DFT results

MgSnO3 (R3m) by r²SCAN => V/N 13.3 Å³/atom
TiSnSi2O8 (P-4m2, #115) by SevenNet-0 (machine-learned potential) => V/N 21.9 Å³/atom
FeCo2 (C2/m), +1.5% uniaxial strain along [001], other dimensions held by PBEsol => net magnetization 1.90 μB per atom
FeMo2 (P-3m1, #164), P-3m1 order with 67% unlike pairs by EAM (force field) => shear modulus (VRH average) 99.83 GPa, VRH-averaged elastic modulus E 256.9 GPa, elastic stiffness constant C11 337.2 GPa, elastic stiffness constant C12 132.9 GPa, elastic stiffness constant C13 129.2 GPa, elastic stiffness constant C33 351.9 GPa
SnPtS2Se2, nanosheet, +0.5% uniaxial strain in its plane, at right angles to a shortest lattice vector by rev-vdW-DF2 => electron effective mass 0.50 m_e
Mg4SSeTe2 (P-42m, #111), -1% biaxial strain in the (001) plane by MACE-MPA-0 (machine-learned potential) => V/N 29.3 Å³/atom
Ti4Ru5Ni (P4/mmm, #123) by MACE-MPA-0 (machine-learned potential) => V/N 14.2 Å³/atom
δ′-NbN (P63/mmc) by r²SCAN => DOS within ~0.2 eV of EF 0.174 states/eV per atom, average Fermi velocity 4.623 10⁵ m/s
TaNbAsP (Pmm2, #25), +1.5% biaxial strain in the (001) plane by r²SCAN (remark: doubtful) => DOS within ~0.2 eV of EF 0.086 states/eV per atom
ZnSiSb2 (P3m1, #156), +3.6% uniaxial strain along [0001] by PBE => cell length a 4.291 angstrom, length of lattice vector c 7.349 angstrom, ρ_calc 4.776 g/cm^3, average nearest-neighbor distance ⟨dNN⟩ 2.631 angstrom, minimum distance from Si to its nearest neighbors 2.613 angstrom, longest Si–neighbour distance in the first coordination sphere 2.725 angstrom
Mn (Im-3m, #229) by r²SCAN => DOS within ~0.2 eV of EF 1.965 states/eV per atom, average Fermi velocity 2.357 10⁵ m/s, spin polarization ratio near the Fermi energy 78.01 %, largest atomic spin magnetic moment 1.219 Bohr magnetons [experiment: Mn (α, I-43m): ordered moment 0.5 μB (for Mn, neutron diffraction)]
ZnSnO3 (R32) by PBEsol => enthalpy of formation -1.61 eV/atom
ordered Cd0.25Zn0.75O (Cm, #8) by SevenNet-l3i5 (machine-learned potential) => lowest optical phonon frequency at Γ (imaginary shown as negative) 64.31 cm⁻¹
Sr4Mn6MoO16 (I-43m, #217) by PBE+U => largest atomic spin magnetic moment 3.850 Bohr magnetons
Ba3ZrTi2O9 (P-3m1, #164), +4.5% shear strain between [0001] and [1-100] by PET-MAD-S 1.6+D3(BJ) (machine-learned potential) => E(ε) − E(0) 9.275 meV per atom, stress in shear 5.034 GPa
delta3-MoN, +3% uniaxial strain along [0001] by MACE-MPA-0 (machine-learned potential) (remark: doubtful) => V/N 10.1 Å³/atom [experiment: unstrained MoN (P63mc): volume 10.01 Å³/atom (diffraction)]
C2GeSi (C2/m), at 1.5 GPa by PBE => calculated band gap Eg 0.00 eV
WMoS4 (R3m), -1.5% uniaxial strain along [1-100] by GFN1-xTB (tight binding) (remark: doubtful: it relaxed to a cell whose proportions differ from the given one's by over 8%) => calculated minimum direct band gap 1.254 eV [experiment: unstrained Mo0.5W0.5S2 (alloy, P63/mmc): smallest direct gap 1.86 eV (300 K, A exciton transition energy, exciton binding not added)]
CrB-type YSi by PET-OMat-S (machine-learned potential) (remark: without LO-TO splitting) => highest-frequency Γ mode without LO–TO splitting 334 cm⁻¹
MoWS2Se2 (P3m1) by r²SCAN (remark: doubtful: it includes the strain energy of another functional's geometry) => enthalpy of formation -0.81 eV/atom
CdPbSb2 (P-4m2, #115), at 2 GPa by AM05 => V/N 34.6 Å³/atom
VNbCN (R3m, #160) by PBE => DOS within ~0.2 eV of EF 0.435 states/eV per atom, average Fermi velocity 4.470 10⁵ m/s
YGe3 (Cmcm) by LDA => V/N 19.5 Å³/atom
Cd4SeSTe2 (Pm, #6), +2.4% biaxial strain in the (001) plane by PET-OMat-S (machine-learned potential) => V/N 32.8 Å³/atom
Na2Mg5Sn3 (I4/mmm), +0.75% biaxial strain in the (001) plane by PBEsol => V/N 25.6 Å³/atom
Sn6SiO8 (P63mc, #186), +0.5% uniaxial strain along [0001] by PBE => V/N 19.2 Å³/atom [experiment: unstrained Sn6SiO8 (P63mc): volume 18.77 Å³/atom (diffraction)]
trigonal Li2ZrF6, +1% biaxial strain in the (0001) plane by PBEsol (remark: doubtful) => minimum distance from F to its nearest neighbors 2.020 angstrom, longest F–neighbour distance in the first coordination sphere 2.030 angstrom
Fe4Pt3Pd (Cmmm, #65), -0.5% biaxial strain in the (010) plane by EAM (force field) => V/N 12.8 Å³/atom
CoNiGeSi (P4mm, #99), on the lattice of PtNiGeSi by PBEsol => average nearest-neighbor distance ⟨dNN⟩ 2.440 angstrom, average distance from the Co site to its 6 nearest neighbors 2.473 angstrom
YSc4InN6 (Amm2, #38), -2.4% biaxial strain in the (001) plane by MACE-MPA-0 (machine-learned potential) => V/N 14.0 Å³/atom
ScVCl6 (P-31m, #162) by PBE+D3(BJ) => cell length a 6.182 angstrom, length of lattice vector c 6.072 angstrom, ρ_calc 2.549 g/cm^3, average nearest-neighbor distance ⟨dNN⟩ 2.393 angstrom
TiSi2O6 (C222, #21), on the lattice of GeSi2O6 by HSE06 => calculated minimum direct band gap 6.381 eV